formula  space group  case  method  remark  result  observed
rhombohedral ordered CdBeS1.5Se0.5  R3m  -  PBEsol  without LO-TO splitting  top optical phonon 611 cm-1  -
trigonal Cs2BaMnBr6  P-3m1  at the lattice parameters of Cs2SrMnBr6  PBEsol+DMFT  -  largest lasting moment of a d shell in the paramagnet 4.872 μB; largest instantaneous moment of a d shell 4.885 μB  -
YTaGe  P4/nmm  -  PET-OMat-S (machine-learned potential)  without LO-TO splitting  top optical phonon 198 cm-1  -
tetragonal AgHgAsO4  I-4  -  MACE-MPA-0 (machine-learned potential)  -  energy of formation -0.86 eV/atom  -
cubic CaCu4In  F-43m  -  LDA (VWN)  -  theoretical band gap 0.00 eV  -
tetragonal LuZnAsO  P4/nmm  -  PET-MAD-S 1.6 (machine-learned potential)  -  shear modulus (Hill average) 35.39 GPa; Young's modulus (Hill average) 92.85 GPa; elastic constant C11 184.5 GPa; elastic constant C12 46.60 GPa; elastic constant C13 44.91 GPa; elastic constant C33 115.6 GPa  -
tetragonal CsTl2NbSe4  I-42m  -  PET-MAD-S 1.6 (machine-learned potential)  -  bulk modulus 19 GPa  -
tetragonal BaMg2AgZn  I4mm  -  r²SCAN+D3(BJ)+SOC  -  density of states within about 0.2 eV of the Fermi level 0.660 states/eV per atom  -
hexagonal Ir3Ni3Ge2Si  P-62m  -  MACE-MPA-0 (machine-learned potential)  -  volume 13.0 Å³/atom  -
CaGeO3  Cmcm  -  PBEsol  -  volume 10.4 Å³/atom  CaGeO3 (Pnma): volume 10.32 Å³/atom (diffraction)
orthorhombic ZrMoGe4  Cmmm  at the lattice parameters of WMoGe4  r2SCAN  -  density of states within about 0.2 eV of the Fermi level 0.334 states/eV per atom; Drude plasma energy (mean over directions) 5.189 eV; resistivity times mean free path, ρλ (mean over directions) 13.67 10⁻¹⁶ Ω m²  -
orthorhombic NaCuSe  Cmcm  at a pressure of 2 GPa  PBEsol  -  static permittivity 11.0  -